Calculated properties

ordered Ga0.6Al0.4N [I-4m2, No. 119] / HSE06+D3(BJ) / calculated smallest direct gap 3.583 eV; vs experimental value: Ga0.6Al0.4N (alloy, wurtzite, P63mc): band gap 4.22 eV (film, 295 K, optical transmission)
ordered Sn0.25Si0.75 [P3m1, No. 156] / PET-MAD-S 1.6 (machine-learned potential) / volume 23.6 Å³/atom
NbTi3Si2Ge2 [Pmm2, No. 25], under biaxial strain of +1.6% in the (001) plane, other dimensions fixed / r²SCAN / density of states within about 0.2 eV of the Fermi level 0.470 states/eV per atom / energy relative to the unstrained cell 8.393 meV/atom / mean in-plane stress, positive in tension 5.457 GPa
ordered In0.5Al0.5Sb [R3m, No. 160], +6.75% shear, axes [1-100] and [0001] / PET-OMat-S (machine-learned potential) / lowest optical phonon at the zone centre (negative if imaginary) 36.58 cm⁻¹
lonsdaleite-type Sn / optB86b-vdW / volume 35.8 Å³/atom; vs experimental value: Sn (I41/amd): volume 27.05 Å³/atom (diffraction)
ordered Hf1.5Ti1.5C2 [P3m1, No. 156] / GGA-PBEsol / lattice constant a 3.163 Å / lattice constant c 15.63 Å / density 8.914 g/cm³ / mean distance to the nearest neighbour 2.158 Å
NbZrTi2O8 [I-4m2, No. 119] / GGA-PBEsol / density 4.750 g/cm³ / mean distance to the nearest neighbour 1.851 Å / lattice constant a 6.712 Å / lattice constant c 6.330 Å / mean distance from the Nb site to its 8 nearest neighbours 2.164 Å
ordered W0.75Mo0.25Te2 [Pm, No. 6], at p = 8 GPa / rSCAN / density of states within about 0.4 eV of the Fermi level 0.275 states/eV per atom
FeTi2CSn [P4/mmm, No. 123] / revPBE (remark: not the ground state) / density of states within about 0.2 eV of the Fermi level 0.959 states/eV per atom / spin polarisation near the Fermi level -3.88 % / largest spin moment on one atom 2.147 μB
CsKPtF6 [F-43m, No. 216], +3% strain along the [111] axis, no transverse cell relaxation / PET-MAD-S 1.6 (machine-learned potential) / energy relative to the unstrained cell 1.287 meV/atom / uniaxial stress, positive in tension 0.647 GPa
ScNbO4 [P-4m2, No. 115] / HSE / calculated smallest direct gap 3.547 eV; vs experimental value: ScNbO4 (monoclinic wolframite-type, P2/c): band gap 4.8 eV (powder, UV-vis diffuse reflectance)
ordered Ge0.25Si0.75 [P-4m2, No. 115] / GFN1-xTB (tight binding) / bulk modulus 81 GPa
BiPO5 [Cc, No. 9] / HSE06@PBE / calculated smallest direct gap 3.526 eV
rock-salt SiC / LAK / density of states within about 0.2 eV of the Fermi level 0.104 states/eV per atom
HgZnSeTe [P3m1] / PET-MAD-S 1.6 (machine-learned potential) / lowest optical phonon at the zone centre (negative if imaginary) 32.75 cm⁻¹
ordered Hf0.5Zr0.5N [P-6m2, No. 187], +1% [1-100] uniaxial strain / LAK / density of states within about 0.2 eV of the Fermi level 0.253 states/eV per atom / energy relative to the unstrained cell 1.588 meV/atom / uniaxial stress, positive in tension 4.394 GPa
ordered Sn0.2Ge0.8 [I-4m2, No. 119], +1.5% shear, axes [100] and [001] / GGA-PBE / density of states within about 0.2 eV of the Fermi level 0.066 states/eV per atom / energy relative to the unstrained cell 0.729 meV/atom / shear stress 0.609 GPa
ordered Pd2Ge0.5Si0.5 [P-6, No. 174], -1% equibiaxial strain in (0001) / GGA-PBEsol / lattice constant a 6.498 Å / lattice constant c 7.038 Å / density 10.19 g/cm³ / mean distance to the nearest neighbour 2.472 Å / shortest distance from Si to its first shell of neighbours 2.428 Å / longest distance from Si to its first shell of neighbours 2.567 Å
BAl3N4 [P-43m] / GGA-PBE / density 3.269 g/cm³ / mean distance to the nearest neighbour 1.746 Å / lattice constant a 4.218 Å / mean distance from the B site to its 4 nearest neighbours 1.661 Å
Ag2SrTa2Te7 [I4/mmm, No. 139] / GGA-PBEsol / density of states within about 0.4 eV of the Fermi level 0.490 states/eV per atom
NbP [I4_1md, No. 109] / r²SCAN / volume 15.9 Å³/atom
CaF2-type CoSi2, +1.2% equibiaxial strain in (001) / PW91 / volume 13.0 Å³/atom; vs experimental value: unstrained CoSi2 (Fm-3m): volume 12.87 Å³/atom (diffraction)
Ti4GaC2Bi [P-6m2] / PET-OMat-S (machine-learned potential) / shear modulus (Hill average) 72.69 GPa / Young's modulus (Hill average) 180.6 GPa / elastic constant C11 240.3 GPa / elastic constant C12 79.68 GPa / elastic constant C13 60.28 GPa / elastic constant C33 183.2 GPa
PtAs2 [Pa-3] / GGA-PBEsol / lattice constant a 5.983 Å / density 10.70 g/cm³ / mean distance to the nearest neighbour 2.450 Å; vs experimental value: a = 5.966 Å (pyrite), density 10.6 g/cm³ (sperrylite)